Task: estimate the PET-MAD-S 1.6 (machine-learned potential) result for chalcopyrite TlAgSe2 (I-42d).
Answer: bulk modulus B0 47 GPa

Task: estimate the DFT (LDA) result for TaCu3S3Te (R3m).
Answer: formation energy from the elements -0.6 eV atom⁻¹

Experiment gives FeGa3 (P42/mnm) a = 6.262, c = 6.556 Å.
Q: What does DFT-r2SCAN give for FeGa3 (iron trigallide) (P42/mnm)?
A: The ρ is 7.085 g/cm^3, the mean nearest-neighbour distance is 2.353 Å, the lattice parameter along the a axis is 6.185 Å, the c is 6.494 Å and the avg. NN distance at the Fe site (9 neighbors) is 2.447 Å.

Task: estimate the r²SCAN+D3(BJ)-ATM result for Ba2AlTaO6 (barium aluminum tantalate) (Fm-3m) (remark: without LO-TO splitting).
Answer: highest Γ-point phonon frequency 787 cm-1

Q: What does DFT-HSE06 give for ordered Mg0.5Zn0.5Se (I-42d)?
A: The calculated direct band gap is 3.030 eV.

Task: estimate the DFT-PBEsol result for Pb2Ba2SbSe2Br (I4/mmm).
Answer: Γ-point frequency of the computational cell's topmost phonon branch 152.0 cm-1

Task: estimate the optB88-vdW result for Sn2ZrS6 (R-3).
Answer: hole effective mass (harmonic mean over directions) 0.686 m₀

Task: estimate the DFT-HSE06 result for AuPtCa2N (P4/mmm).
Answer: bulk modulus B0 81 GPa